Simulation summary

ClI in P2₁/c | HSE06 hybrid DFT (remark: it relaxed far from the starting structure) | theoretical Eg (direct): 3.15 eV
monoclinic Cu₆Sn₅ | vdW-DF2 | modulus of elasticity in shear (isotropic): 18.2 GPa | isotropic modulus of elasticity E: 48.8 GPa | Poisson's ratio (polycrystalline average): 0.338 | elastic constant C11: 79.5 GPa | elastic constant C12: 38.6 GPa | elastic constant C13: 34.9 GPa; vs measured: shear modulus 35.9 GPa (ultrasonic pulse-echo), Young's modulus 85.56 GPa (293 K, static compression test), Poisson's ratio 0.31 (ultrasonic pulse-echo)
TiBr4 in Pa-3 | vdW-DF3-opt2 | formation energy per atom: -1.18 eV atom⁻¹; vs measured: formation enthalpy -619 kJ/mol (cubic)
cubic perovskite F₃KMn | revPBE | bulk modulus B: 52 GPa; vs measured: bulk modulus 64.89 GPa (perovskite, single crystal, 298 K, adiabatic, ultrasonic pulse)
Tl3AsS4 in Pnma | revTPSS | cell length a: 8.964 Å | b: 10.795 Å | unit cell dimension c: 9.163 Å; vs measured: a = 8.894, b = 10.855, c = 9.079 Å (diffraction, on the paper's own axes)
Cl₃Zr in P6₃/mcm | GGA-PBE | spin moment at the Zr site: 0.00 μB
quartz-type AsGaO₄ | r2SCAN+D4 | theoretical band gap Eg: 4.17 eV
Cu₃PS₄ in Pmn2₁ | BLYP | cell length a: 7.477 Å | b: 6.499 Å | unit cell dimension c: 6.213 Å; vs measured: a = 7.282, b = 6.339, c = 6.075 Å (diffraction, on the paper's own axes)
LaSbS2Br2 in P21/c | rVV10 | cell length a: 8.871 Å | b: 9.317 Å | unit cell dimension c: 17.267 Å | angle β between lattice vectors a and c: 104.57 °
calomel (ClHg) | r2SCAN0 (remark: without LO-TO splitting) | highest phonon wavenumber at q = 0 (without LO–TO splitting): 282 cm^-1; vs measured: highest zone-centre phonon 270 cm⁻¹ (A1g symmetric Hg-Cl stretch, Raman)
cubic KNbO₃ | BEEF-vdW | modulus of elasticity in shear (isotropic): 112 GPa | isotropic modulus of elasticity E: 275 GPa | Poisson's ratio (polycrystalline average): 0.226 | elastic constant C11: 362 GPa | elastic constant C12: 70.3 GPa | elastic constant C13: 70.3 GPa; vs measured: C11 255 GPa (cubic, high-temperature cubic phase), C12 80 GPa (cubic perovskite)
tetragonal BFe₂ | MS2 | mean atomic volume: 9.0 Å3/atom; vs measured: volume 9.24 Å³/atom (diffraction)
chalcopyrite ZnSnP2 in I-42d | r2SCAN meta-GGA | binding energy per atom relative to free atoms: 3.14 eV atom⁻¹
C in Fd-3m, on the r2SCAN structure | PBEsol-1/2 | theoretical Eg (direct): 6.05 eV; vs measured: smallest direct gap 7.3 eV (diamond, Γ25'v to Γ15c)
PrNi5 in P6/mmm | revTPSS (remark: 4f moments left out) | magnetic moment per atom: 0.26 μ_B/atom
tetragonal AuBr₃Cs perovskite in I4/mmm | rVV10 | formation energy per atom: -0.91 eV atom⁻¹
chalcopyrite AgInS2 in I-42d | optB86b-vdW | theoretical band gap Eg: 0.29 eV; vs measured: band gap 1.9 eV (chalcopyrite, 298 K, low-temperature form)
cubic Laves phase GdPt₂ | AM05 | spin moment at the Gd site: 6.93 μB
CdI2-type Cl₂Ti in P3̄m1 | r2SCAN+D4 (remark: in its own antiferromagnetic order) | magnetic moment per atom: 0.00 μ_B/atom
CsGeSe₄Sm in P2₁2₁2₁ | vdW-DF2 | formation energy per atom: -1.19 eV atom⁻¹
chalcopyrite ZnSiP2 in I-42d | r2SCANh | mean atomic volume: 18.9 Å3/atom
vacancy-ordered double perovskite Cs₂I₆Sn | HSE06 hybrid DFT | formation energy per atom: -1.02 eV atom⁻¹
Ti3AlC2 in P63/mmc | GGA-PBE | longitudinal wave velocity vl: 8.82 km/s | shear sound velocity: 5.50 km/s | Debye temperature: 771 K; vs measured: longitudinal speed of sound 8.88 km/s (polycrystal, ultrasonic pulse-echo), transverse speed of sound 5.44 km/s (polycrystal, ultrasonic pulse-echo), Debye temperature 765 K (312 MAX phase, calorimetric)
rocksalt BaO in Fm3̄m | AM05 (remark: without LO-TO splitting) | highest phonon wavenumber at q = 0 (without LO–TO splitting): 62 cm^-1; vs measured: highest zone-centre phonon 146 cm⁻¹ (infrared TO mode)
Fe₅O₁₂Y₃ in Ia3̄d | rVV10 | cell length a: 12.438 Å; vs measured: a = 12.376 Å
kagome Fe₃Sn₂ | GGA-PBEsol | magnetic moment per atom: 1.19 μ_B/atom; vs measured: net moment 1.26 μB/atom (roughly, at 5 K, by magnetometry, on a single crystal)
N₂O₆Sr in Pa3̄ | optB88-vdW | theoretical band gap Eg: 3.75 eV
rhombohedral Sb in R-3m | r2SCAN meta-GGA | bulk modulus B: 34 GPa; vs measured: bulk modulus 38.3 GPa (298 K, isothermal)
ClO₈Pb₂Se₂V in P2₁ | r2SCANh | theoretical Eg (direct): 2.48 eV
Rb2CuCl4 in Cmce | r2SCAN+rVV10 | mean atomic volume: 27.5 Å3/atom; vs measured: volume 28.70 Å³/atom (diffraction)
Cu₂O₂Pb in C2/c | vdW-DF2 | theoretical band gap Eg: 0.92 eV; vs measured: band gap 1.7 eV (powder, optical measurement)
wurtzite GaN in P63mc | revPBE+D3 | ε_inf: 5.84; vs measured: electronic permittivity 5.3